[HSE06 hybrid DFT] Al2 Ga2 N3 P1 [#156], (0001) biaxial strain, ε = +1.6%: volume per atom = 13.1 Å³ per atom
[DFT (PBEsol)] Bi1 In1 O8 Ta2 [#2]: volume per atom = 12.7 Å³ per atom
[r2SCAN+rVV10+SOC] Sn1 Ti2 Zn2 [#65]: volume per atom = 16.3 Å³ per atom
[r2SCAN meta-GGA] Lu1 Zn6 Zr1 [#187]: volume per atom = 16.5 Å³ per atom
[PET-OMAD-S (machine-learned potential)] Ag1 Cd2 Ga1 Te4 [#121], (001) biaxial strain, ε = +1%: volume per atom = 32.3 Å³ per atom
[rVV10] Ge1 In2 S6 Si1 [#8]: volume per atom = 23.1 Å³ per atom
[HSE06 hybrid DFT] Cd9InSb2 [P-3m1]: volume per atom = 24.2 Å³ per atom
[PET-OMAD-S (machine-learned potential)] Pb3 S4 Se1 Sn2 [#160], (0001) biaxial strain, ε = +1.6%: volume per atom = 25.7 Å³ per atom
[HSEsol] Al4 Ir2 Pt1 [#166]: volume per atom = 14.6 Å³ per atom
[r2SCAN+rVV10] S2 Sb3 [#139]: volume per atom = 24.5 Å³ per atom
[r2SCAN meta-GGA] B2 ruthenium aluminide [#221], (110) biaxial strain, ε = -0.5%: volume per atom = 13.2 Å³ per atom; vs measured: unstrained RuAl (Pm-3m): volume 13.39 Å³/atom (diffraction)
[HSE06+D3(BJ)] Br3 Cl4 I1 [#6]: volume per atom = 33.8 Å³ per atom
[DFT-LDA] C2 Co1 La1 [#38]: volume per atom = 13.0 Å³ per atom
[MACE-MPA-0 (machine-learned potential)] Al6 Ca1 Pd1 [#123]: volume per atom = 19.5 Å³ per atom
[DFT (PBEsol)] ordered Sr₀.₅Ba₀.₅O₂ [#12]: volume per atom = 14.8 Å³ per atom
[r2SCAN meta-GGA] NaCl-type magnesium selenide: volume per atom = 20.4 Å³ per atom
[MS1] Ge2 S4 Sn1 [#12]: volume per atom = 22.8 Å³ per atom
[N12] Al2 Ga1 In1 N4 [#111], under 10 GPa: volume per atom = 11.0 Å³ per atom
[rVV10] S2 Se4 Ti1 Zr2 [#12]: volume per atom = 24.0 Å³ per atom
[TM] ZrTa2C [C2/m]: volume per atom = 16.1 Å³ per atom
[r2SCAN+rVV10] Co4 Mg1 Y1 [#216]: volume per atom = 14.3 Å³ per atom
[MS-PBEl] Li2 Sc3 Zn1 [#123]: volume per atom = 20.6 Å³ per atom
[r2SCAN meta-GGA] La1 Y3 [#187]: volume per atom = 34.7 Å³ per atom
[r2SCAN+D3(BJ)] Ca2 Ru1 Zn3 [#166]: volume per atom = 18.2 Å³ per atom
[r2SCAN-L] Cu1 Rh2 V1 [#225]: volume per atom = 13.2 Å³ per atom
[rVV10] As4 Ga2 In3 Sb1 [#160], (0001) biaxial strain, ε = +2%: volume per atom = 30.0 Å³ per atom
[r2SCAN-L] In1 Zr3 [#47]: volume per atom = 22.7 Å³ per atom; vs measured: In1 Zr3 (Pm-3m): volume 22.18 Å³/atom (diffraction)
[r2SCAN+D3(BJ)] BaSr2S3 [P-3m1]: volume per atom = 28.9 Å³ per atom
[AM05] ordered W₀.₇₅Mo₀.₂₅N [#187]: volume per atom = 10.0 Å³ per atom
[r2SCAN meta-GGA] ordered Hf₀.₂Zr₀.₈ [#87]: volume per atom = 23.2 Å³ per atom
[DFT (PBEsol)] Mg2BiSbO6 [R-3]: volume per atom = 13.2 Å³ per atom
[DFT (PBEsol)] Ir1 S2 Te1 [#12]: volume per atom = 21.0 Å³ per atom